Simulation summary

crystal & symmetry & case & theory & remark & result & lab value \\
\hline
Sr$_2$AsCl & R-3m & - & HISS & - & theoretical band gap 2.3 eV & - \\
W$_3$B$_2$ & P4/mbm & gallium at the boron position, on 1 of 12 sublattice sites & PET-OMat-S (machine-learned potential) & - & substitution energy 2.6 eV & - \\
AgBiW2O8 & C2/m & neutral W vacancy (4-fold site), 24-atom cell & PBEsol & - & largest shift of a host atom 1.094 Å & - \\
Rb$_2$HOBr(0 1 0) surface & P2$_1$/m & slab thickness = 4.4 Å & LDA & doubtful: it includes the strain energy of another functional's geometry & surface energy 0.2 J/m² & - \\
CsPbInCl$_6$ & P312 & - & r2SCAN & - & theoretical band gap 3.9 eV & - \\
CaIr$_2$B$_2$(0 1 0) surface & Fddd & slab thickness = 4.6 Å & r2SCAN+SOC & - & work function 4.3 eV & - \\
Pd$_5$Au$_2$Zn$_2$ & C2/m & neutral palladium vacancy defect (next to 3 Au, 6 Pd and 3 Zn), 36-atom cell, chemical potentials of the pure elements & PET-OMat-S (machine-learned potential) & - & defect formation energy 1.2 eV & - \\
Zr5Ga3 & I4/mcm & (101) surface, 11.9 Å film & PET-OMAD-S (machine-learned potential) & - & surface energy 1.7 J/m² & - \\
BiSeI & P21/m & - & LAK & doubtful: it includes the strain energy of another functional's geometry & energy of formation -0.5 eV per atom & BiSeI (Pnma): formation enthalpy -102.4 kJ/mol, or -0.3538 eV/atom (powder, 298 K, EMF with an ionic-liquid electrolyte) \\
Pb$_2$Cd$_2$S$_3$Te(0 1 0) surface & Cm & slab thickness = 10.2 Å & HSEsol+SOC & doubtful: it includes the strain energy of another functional's geometry & surface energy 0.3 J/m² & - \\
zinc-blende AlAs(1 1 0) surface & - & slab thickness = 4.0 Å & r2SCAN & - & surface energy 0.7 J/m² & - \\
CaPdSeO$_6$ & P312 & - & MACE-MPA-0 (machine-learned potential) & - & volume 13 Å³ per atom & - \\